InSc2N3 (P4/nmm), spin polarization neglected by r²SCAN -> volume per atom 15.8 Å3/atom
InRb7Ge8Te12 (R3) by r2SCAN+rVV10 -> volume per atom 35.9 Å3/atom
IrOsNb (I4_1/amd) by r²SCAN -> volume per atom 15.2 Å3/atom
SiO2 (Pbca) by r²SCAN -> volume per atom 8.0 Å3/atom; vs measured: SiO2 (P3221): volume 12.57 Å³/atom (diffraction)
zinc-blende BP by r²SCAN -> volume per atom 11.7 Å3/atom; vs measured: volume 11.68 Å³/atom (diffraction)
Sc15Ge9Si (P63mc), no spin by r²SCAN -> volume per atom 20.0 Å3/atom
MgGa2O2 (Cm) by r²SCAN -> volume per atom 12.7 Å3/atom
PbCdO2(OH)2 (P21/c) by r2SCAN+rVV10 -> volume per atom 10.7 Å3/atom
FePdPt (C2/m) by r²SCAN -> volume per atom 14.4 Å3/atom
AlVFe2 (Fm-3m) by r²SCAN -> volume per atom 11.3 Å3/atom
Cu2TaO3 (P2/c) by r²SCAN -> volume per atom 13.0 Å3/atom
MnSr2N3 (Cmcm) by r²SCAN -> volume per atom 16.2 Å3/atom